Computed values

PET-OMAD-S (machine-learned potential) run on Ta2Nb3C5 (tantalum niobium carbide) (space group R-3m, rhombohedral) finished: lowest optical-branch frequency at the BZ center (negative for an imaginary mode) = 74.77 cm-1
DFT-PBEsol run on Sr2HfTiO6 (strontium hafnium titanium oxide) (space group P4/mmm, tetragonal), under uniaxial strain of -1% in the [100] direction (remark: doubtful) finished: hole effective mass (harmonic mean over directions) = 1.199 m0
RPBE run on MnSe (manganese selenide) (space group P6_3/mmc, hexagonal) finished: maximum spin magnetic moment on a single atom = 3.964 μ_B
AM05 run on α-hafnium finished: mean atomic volume = 22 Å3/atom [experiment: volume 22.38 Å³/atom (diffraction)]
MACE-MPA-0 (machine-learned potential) run on Sn2RbSb3O12 (space group R-3, rhombohedral) finished: lowest optical-branch frequency at the BZ center (negative for an imaginary mode) = 23.01 cm-1
PET-OMAD-S (machine-learned potential) run on α-cristobalite SiO2 (space group P41212), +1% uniaxial strain along [110] finished: mean atomic volume = 15 Å3/atom [experiment: unstrained SiO2 (P41212): volume 14.27 Å³/atom (296 K, diffraction)]
DFT-PBEsol run on Pt2Pd2GeSi3 (space group Pm), +2% biaxial strain in the (001) plane finished: unit-cell parameter a = 5.724 angstrom, lattice parameter b = 3.632 angstrom, c-axis length = 5.908 angstrom, density ρ = 10.27 g/cm³, average nearest-neighbor distance = 2.447 angstrom, minimum first-shell distance around Pt = 2.427 angstrom
PBE0+D3(BJ)-ATM run on TiNa4P2O9 (space group Cmme, orthorhombic) (remark: doubtful: the step to a band edge, which was taken from another method's bands, may not hold here) finished: calculated direct band gap = 5.352 eV
CHGNet 0.3.0 (machine-learned potential) run on Zr2Fe3Ge (space group P63/mmc) finished: mean atomic volume = 15 Å3/atom
DFT-PBEsol run on SnSiC2 (space group P3m1), +3% uniaxial strain along [1-100], other dimensions held finished: average nearest-neighbor distance = 1.977 angstrom, minimum first-shell distance around Sn = 2.112 angstrom, longest Sn–neighbour distance in the first coordination sphere = 2.209 angstrom
DFT-HSE06 run on Ti3SnC4 (space group P-43m) finished: calculated direct band gap = 2.339 eV
DFT-PBEsol run on LiAlO2 (space group P41212), -1.6% biaxial strain in the (001) plane (remark: without LO-TO splitting) finished: highest Γ-point phonon frequency = 841 cm-1
GW (G0W0 from PBE) run on layered lithium cobalt oxide (space group R-3m, rhombohedral), under biaxial strain of -1.5% in the (11-20) plane finished: calculated energy gap = 2.0 eV
DFT-PBEsol run on magnetite (iron(II,III) oxide), under 8 GPa finished: unit-cell parameter a = 8.156 angstrom, density ρ = 5.669 g/cm³, average nearest-neighbor distance = 1.879 angstrom, minimum first-shell distance around Fe = 1.830 angstrom, longest Fe–neighbour distance in the first coordination sphere = 2.003 angstrom, volume change = -3.959 % [experiment: Fe3O4 (magnetite, Fd-3m) at ambient pressure: a = 8.397 Å (stoichiometric composition), density 5.17 g/cm³ (specific gravity)]
PBE+D3(BJ) run on MgZnO2 (magnesium zinc oxide) (space group Pmma, orthorhombic), under biaxial strain of +2% in the (100) plane finished: strain energy Es = 6.098 meV/atom, ⟨σ∥⟩ (tension positive) = 4.261 GPa
DFT (LDA) run on PbSnO3 (lead metastannate) (space group P4mm, tetragonal), constrained to the PbTiO3 lattice finished: hole effective mass (harmonic mean over directions) = 0.642 m0
PET-OMAD-S (machine-learned potential) run on diamond-cubic Ge (space group Fd-3m) finished: mean atomic volume = 23 Å3/atom [experiment: volume 22.63 Å³/atom (diffraction)]
DFT (LDA) run on PbO (lead(II) oxide), two-dimensional crystal finished: E_f = -1.2 eV per atom
DFT-PBE run on Ni6GeSi (space group P4/mmm, tetragonal), +2% (001) biaxial strain, out-of-plane dimension fixed finished: calculated energy gap = 0.0 eV
PBEsol+D3 run on ZnSO4 (space group F-43m), at 6 GPa finished: calculated energy gap = 5.2 eV
DFT-r2SCAN run on Al2Se3 (space group R3), +2.25% biaxial strain in the (0001) plane finished: out-of-plane strain ε⊥ for the (0001) orientation = -1.097 %
PET-OMat-S (machine-learned potential) run on Hg4S2SeTe (space group P3m1, trigonal) finished: C44 = 11.23 GPa, polycrystalline Poisson's ratio ν (Hill average) = 0.355, polycrystalline longitudinal sound velocity = 2.833 km s⁻¹, polycrystalline transverse sound velocity = 1.345 km s⁻¹, Debye characteristic temperature from elastic data = 144.4 K
DFT-PBE run on K2PtCl6-type MoRb2Cl6 finished: unit-cell parameter a = 10.27 angstrom, density ρ = 2.943 g/cm³, average nearest-neighbor distance = 2.672 angstrom [experiment: a = 9.99 Å (K2PtCl6 type, X-ray powder diffraction)]
DFT (LDA) run on InAl5N6 (space group P3m1), -0.8% biaxial strain in the (0001) plane finished: strain energy Es = 2.181 meV/atom, ⟨σ∥⟩ (tension positive) = -3.486 GPa